Within PBE+D3(BJ), a sheet of BiSbSe2Te [R3m] (1 layer) (remark: doubtful) is found to have an ionization energy of 5.64 eV.
A (100)-oriented surface of tetragonal HfO₂ (7.1 Å thick film) was studied in HSE06@PBE, where its theoretical direct band gap equals 5.555 eV. In experiments on bulk HfO2 (monoclinic, P21/c), the smallest direct gap is 5.61 eV (powder, 300 K, diffuse reflectance).
LiGaS₂ [R3m] was studied in PET-OMat-S+D3(BJ) (machine-learned potential), where its bulk modulus K equals 45 GPa.
A neutral In vacancy (site 2 of 3) in In3Al2As4Sb [Cm] (30-atom cell, from the pure elements) was studied in PBE+D3(BJ) (remark: doubtful: it includes the strain energy of another functional's geometry), where its formation enthalpy equals 2.47 eV.
Within GGA-PBE, the (111) surface of L12 Fe3Ni [Pm-3m] (8.0 Å film) is found to have a density of states within about 0.2 eV of the Fermi energy of 1.218 states/eV per atom, a spin polarization P close to the Fermi level of -25.26 % and a highest spin moment of any atom of 2.625 μ_B.
Within GGA-PBEsol, a (001)-oriented surface of BiSb [P2/m] (6.4 Å thick film) is found to have a surface formation energy of 0.27 J m-2.
A (001)-oriented surface of Mo (7.8 Å thick film) was studied in RPBE (remark: doubtful: it includes the strain energy of another functional's geometry), where its surface formation energy equals 3.20 J m-2. Measurements on Mo (bcc, Im-3m) find a mean surface energy of 2.2 J/m².
Within r2SCAN meta-GGA, a (100)-oriented surface of SnSi₂CGe₂ [I-4m2] (5.5 Å thick film) is found to have a workfunction of 5.01 eV.
Within DFT-LDA, a (11-20)-oriented surface of In₂CuIrSn₂ [R-3m] (6.7 Å thick film) is found to have an average nearest-neighbor distance of 2.663 angstrom, a slab thickness between the outermost nuclei of 4.741 angstrom and a shortest interatomic distance d_min of 2.615 angstrom.
Within rev-vdW-DF2, a sheet of BN [P-6m2] (1 layer) is found to have a m_h* (harmonic average over directions) of 0.645 m0.
The neutral point defect Liᵢ in 3C-AlN (cell size N_atoms = 32) was studied in r2SCAN meta-GGA, where its largest atomic shift in the host crystal equals 0.099 angstrom.
Within PW91, SnGeO₄ [P2₁/c] is found to have a theoretical direct band gap of 1.156 eV.
The (11-20) surface of PbSiGe2 [R3m] (8.5 Å film) was studied in GGA-PBE (remark: doubtful), where its workfunction equals 4.50 eV.
Within GGA-PBE, a (110)-oriented surface of chalcopyrite CuInTe₂ (8.9 Å thick film) is found to have an EA of 4.03 eV.
Within GGA-PBEsol, the (001) surface of HfSe2 [P21/c] (16.2 Å film) is found to have an EA of 4.53 eV.
A neutral Zn-on-Li antisite in Li6ZnCl8 [Fm-3m] (30-atom cell) was studied in PBEsol+D3 (remark: doubtful), where its net magnetic moment of the simulation cell (spin only) equals 0.000 μ_B and its highest spin moment of any atom equals 0.000 μ_B.